DFT results

r2SCAN run on CoCuSb in P4/nmm finished: magnitude of the Cu quadrupole coupling constant = 10.0 MHz, maximum copper nuclear quadrupole resonance (NQR) frequency = 5.02 MHz, Sb-site Vzz = -12.2 ×10²¹ V/m², asymmetry parameter η of the Sb EFG tensor = 0.00, magnitude of the Sb quadrupole coupling constant = 160 MHz, maximum antimony nuclear quadrupole resonance (NQR) frequency = 48.0 MHz
r2SCAN+U+rVV10 run on ScCrBr₆ in P-31c finished: electron effective mass mn* (density of states) = 18 mₑ, conduction band effective density of states Nc at 300 K = 2e+21 cm⁻³, gap to the next-higher conduction band in the same spin channel = 0.00 eV, effective hole mass = 7.2 mₑ, mh* (DOS) = 9.7 mₑ, effective density of states in the valence band at 300 K = 7.5e+20 cm⁻³
HSE06 run on BaMgCr₂O₈ in P-3m1 finished: calculated band gap = 4.0 eV
r2SCAN+rVV10 run on C8H6Br2Cu2N4 in P21/c finished: effective mass of electrons = 4.60 mₑ
r2SCAN run on ordered Mg₀.₅Zn₀.₅Pt₂Ga in R-3m finished: ratio of absorption cross-section to particle volume for a small sphere suspended in water at wavelengths of 400 to 700 nm = 26 μm²/μm³, ratio of absorption cross-section to particle volume for a small sphere suspended in water at wavelengths of 700 to 1350 nm = 4.0 μm²/μm³
r2SCAN run on CaIr₂As₂ in P3₂21 finished: mean atomic volume = 20 A^3/atom
r2SCAN run on Ru₂HfSi in P4/mmm finished: ratio of absorption cross-section to particle volume for a small sphere suspended in water at wavelengths of 400 to 700 nm = 7.8 μm²/μm³, ratio of absorption cross-section to particle volume for a small sphere suspended in water at wavelengths of 700 to 1350 nm = 3.5 μm²/μm³
HSE06 run on NaTlCaBr4 in Imma finished: calculated band gap = 4.6 eV
r2SCAN+rVV10 run on In₃S₄ in R-3m finished: mean atomic volume = 22 A^3/atom; vs experimental value: In3S4 (Fd-3m): volume = 22.02 Å³/atom (diffraction)
r2SCAN run on ZrMn₂Si₂ in I4/mmm finished: mean Bader atomic volume of zirconium = 14.1 Å³, mean Bader atomic volume of manganese = 12.2 Å³, mean Bader atomic volume of silicon = 17.0 Å³
r2SCAN run on BaAu₂As₂ in P2₁/m finished: number of electrons in occupied 5p states per Ba atom = 6.0, barium 5p band centre (filled states only, Fermi level at zero) = -13.63 eV, number of electrons in occupied 5d states per Au atom = 9.6, gold 5d band centre (filled states only, Fermi level at zero) = -4.77 eV, number of electrons in occupied 4s states per As atom = 1.8, arsenic 4s band centre (filled states only, Fermi level at zero) = -10.97 eV
r2SCAN run on D019 Co3Pt in P63/mmc finished: mean atomic volume = 12 A^3/atom
r2SCAN+rVV10 run on MgSnN in C2/m finished: N(EF) with SOC = 0.17 per eV per atom
r2SCAN+rVV10 shifted to the HSE06 gap run on BaLaAuTeSe₂ in Cmcm finished: refractive index na at 589 nm = 3.15, RI at 589 nm (along b) = 3.00, n (E ∥ c, λ = 589 nm) = 3.07
r2SCAN run on ThNi₂Al₃ in P6/mmm finished: formation energy from the elements = -0.7 eV/atom
r2SCAN run on La₂InSn₅ in Pbam finished: formation energy from the elements = -0.6 eV/atom
r2SCAN run on ScTi2TaC4 in I4/mmm finished: Sc-site Vzz = 1.72 ×10²¹ V/m², asymmetry parameter η of the Sc EFG tensor = 0.00, magnitude of the Sc quadrupole coupling constant = 9.17 MHz, maximum scandium nuclear quadrupole resonance (NQR) frequency = 1.96 MHz, Ti-site Vzz = -0.20 ×10²¹ V/m², asymmetry parameter η of the Ti EFG tensor = 0.00
r2SCAN run on Ta₃Nb₂W₄ in C2/m finished: mean Bader atomic volume of tantalum = 15.8 Å³, mean Bader atomic volume of niobium = 15.7 Å³, mean Bader atomic volume of tungsten = 18.4 Å³
r2SCAN run on LuTc₂ in P6₃/mmc finished: Im ε_inter at ħω = 3 eV = 18, Im ε_inter at ħω = 5 eV = 8.6
r2SCAN+U run on Ba5Co5O13Cl in C2/m finished: electron m* (∥ a) = 7.3 mₑ, effective mass of electrons along the crystallographic b axis = 7.8 mₑ
r2SCAN run on VCrPt₂ in P4/mmm finished: mean atomic volume = 14 A^3/atom
r2SCAN+U run on Li₂MnNpO₆ in P1 finished: number of electrons in occupied 3d states per Mn atom = 4.9, centroid of the occupied Mn 3d PDOS (E_VBM = 0) = -3.35 eV, number of electrons in occupied 6d states per Np atom = 1.8, centroid of the occupied Np 6d PDOS (E_VBM = 0) = -4.10 eV, number of electrons in occupied 5f states per Np atom = 3.5, centroid of the occupied Np 5f PDOS (E_VBM = 0) = -2.62 eV
r2SCAN run on Pr₂Ta₂O₇Cl₂ in C2/m finished: K/G = 2.21, longitudinal wave speed cL = 5.62 km/s, shear wave velocity = 2.98 km/s, Debye velocity = 3.33 km/s, Debye temp. = 403 K, lower limit of lattice thermal conductivity = 1.1 W/(m·K)
r2SCAN run on YRhGe in Pnma finished: tensile modulus = 157 GPa, Poisson's ratio = 0.29, crystal density = 7.83 g/cm³, hydrostatic bulk modulus = 127 GPa, universal elastic anisotropy (AU) = 0.40, K/G = 2.10